Computed values

AlGaInSb3 (11-20) surface (P3m1), film thickness 8.9 Å by SCAN (remark: doubtful: it includes the strain energy of another functional's geometry) → specific surface energy 0.53 J m-2
ordered Hf0.8Ti0.2C (C2/m), Sc atom occupying a Hf lattice site (site 2 of 2), 1 of 12 replaced by r²SCAN → near-Fermi-level density of states (DOS, window half-width ≈ 0.4 eV) 0.155 states/eV per atom
AlIn3P4 (P-43m), Hg substituting for Al, 1 in 4 by PET-MAD-S 1.6+D3(BJ) (machine-learned potential) → substitution energy E_sub 1.85 eV
LiMnS2 (11-20) surface (R-3m), film thickness 5.3 Å by GGA-PBE (remark: not the ground state) → near-Fermi-level density of states (DOS, window half-width ≈ 0.2 eV) 0.302 states/eV per atom, spin polarisation near the Fermi level 97.40 %, maximum local spin moment 3.841 μB
Mo2S3Te, sheet by WC (remark: doubtful) → CBM depth below vacuum 4.52 eV
Ag3Cl5Na2 (C2/m) by r²SCAN → average electron effective mass 0.34 m_0
SnGe (P3m1), (11-20) surface, 8.6 Å film, hydrogen-capped by GGA-PBEsol → theoretical bandgap 0.62 eV
vacancy-ordered double perovskite dipotassium hexabromoplatinate (111) surface, film thickness 18.3 Å by PET-OMat-S (machine-learned potential) → specific surface energy 0.04 J m-2
gold (111) surface (Fm-3m), film thickness 11.8 Å by GGA-PBEsol → near-Fermi-level density of states (DOS, window half-width ≈ 0.2 eV) 0.307 states/eV per atom
ordered In0.8Al0.2P0.4As0.6 (R3m) by GGA-PBE → wavenumber of the lowest-lying optical phonon at the Brillouin zone centre (negative if imaginary) 33.56 cm-1
CNZr2 (10-10) surface (R-3m), film thickness 3.8 Å by PET-OMat-S (machine-learned potential) → specific surface energy 2.37 J m-2
CaGeMg (110) surface (F-43m), film thickness 9.6 Å by WC (remark: doubtful: it includes the strain energy of another functional's geometry) → specific surface energy 0.84 J m-2
wurtzite ZnO (P63mc), (11-20) surface, 9.9 Å film by HSE06@PBE → theoretical minimum direct energy gap 2.867 eV; vs observed: bulk ZnO (P63mc): band gap 3.34 eV
ordered InSbSe0.5Te2.5 (Cm) by PET-OMat-S (machine-learned potential) (remark: without LO-TO splitting) → highest phonon wavenumber at q = 0 (without LO–TO splitting) 179 cm-1
ordered Ta0.25Nb0.75N (100) surface (Imm2), film thickness 4.4 Å by r²SCAN → near-Fermi-level density of states (DOS, window half-width ≈ 0.2 eV) 0.618 states/eV per atom
boron nitride, C atom occupying a N lattice site in a sheet, 1 of 16 replaced by r2SCAN+D3(BJ) → CBM depth below vacuum 4.54 eV
As4GaIn5Sb2 (Pm) by GGA-PBE → D_calc 5.334 g/cm^3, mean nearest-neighbour distance 2.646 Å, unit-cell edge length a 7.691 Å, unit-cell edge length b 4.430 Å, cell length c 10.85 Å, interaxial angle β in the conventional cell 90.14 degrees
AlB2-type ZrB2 (P6/mmm), neutral Zr vacancy, 24-atom cell, B-rich by r²SCAN → formation enthalpy 2.65 eV
corundum-type In2O3 (R-3c), (0001) surface, 9.8 Å film by r2SCAN+rVV10 → theoretical minimum direct energy gap 1.803 eV; vs observed: bulk In2O3 (cubic, Ia-3): band gap 2.8 eV
Mg4P2Se (P4/mmm), neutral P antisite on the Se site, 28-atom cell, μi = μi(pure element) by GGA-PBE → formation enthalpy 1.71 eV
monoclinic zirconium(IV) oxide (P2_1/c) by PET-OMAD-S (machine-learned potential) → volume per atom 11.6 Å3/atom; vs observed: volume 11.72 Å³/atom (diffraction)
Br2NbSSe (C2/m) by HSE06@PBE → theoretical largest gap near EF 1.554 eV, theoretical electronic gap between occupied and empty levels 1.554 eV
copper indium phosphorus selenide (P-31c), sheet, 2 ML by PBEsol+D3(BJ) → theoretical bandgap 0.80 eV
As2OSr4 (100) surface (I4/mmm), film thickness 12.2 Å by GGA-PBE → mean nearest-neighbour distance 2.742 Å, z_max − z_min of the slab's atomic positions 10.25 Å, minimum nearest-neighbour distance 2.434 Å